formula  symmetry  system  functional  remark  result  lab value
HgCd3STe3  P3m1  on the lattice of HgZn3STe3  r²SCAN+rVV10  -  calculated band gap 0.30 eV  -
orthorhombic In₃Al₂NAs₄  Imm2, No. 44  -  SevenNet-l3i5 (machine-learned potential)  without LO-TO splitting  highest Γ-point phonon frequency 610 cm^-1  -
monoclinic zirconium triselenide  P2₁/m, No. 11  -  SCAN+rVV10  -  average volume per atom 24.1 Å³/atom  volume = 23.74 Å³/atom (diffraction)
orthorhombic ordered MoS₁.₅Se₀.₅  Imm2, No. 44  -  mBEEF  -  average DOS within approximately ±0.4 eV of the Fermi level 0.515 states/eV per atom  -